GGA-PBE predicts that Pd3Sn (Pmmn) (on the lattice of Ag3Sn) has a calculated VBM–CBM gap of 0.00 eV.

HSE predicts that InAl2As3 (I-4m2) (in the InAl2Sb3 lattice) has a calculated VBM–CBM gap of 0.17 eV.

DFT-LDA gives TaNb2VO10 (Pm) a calculated VBM–CBM gap of 0.95 eV.

DFT-LDA gives ordered Zr0.5Ti0.5O2 (P-4m2) (at 10 GPa) a calculated VBM–CBM gap of 2.36 eV. Experimentally, Zr0.5Ti0.5O2 (alloy, Pbcn) at ambient pressure has a band gap of 3.65 eV (diffuse reflectance at room temperature).

HSEsol gives GeHfO3 (Pm-3m) a calculated VBM–CBM gap of 2.43 eV.

HSE predicts that Rb2Ni3S4 (Fmmm) (-2.25% uniaxial strain along [010], other dimensions held) has a calculated VBM–CBM gap of 2.21 eV.

HSE06@PBE predicts that Tl3SbCl6 (Fm-3m) (at 3 GPa) has a calculated VBM–CBM gap of 1.01 eV.

B3LYP gives Cs3BrI2 (I4/mmm) a calculated VBM–CBM gap of 5.34 eV.

MS2 predicts that K3NaSe2O6 (P-3) has a calculated VBM–CBM gap of 4.69 eV.

WC predicts that 4H-ZnSe has a calculated VBM–CBM gap of 1.22 eV. When ZnSe (F-43m) is measured, the band gap is 2.7 eV (bulk).

HSE06+D3(BJ) predicts that AgCuBr2 (R-3m) has a calculated VBM–CBM gap of 1.80 eV.

r²SCAN0 predicts that Hf2TiO6 (Immm) has a calculated VBM–CBM gap of 4.30 eV.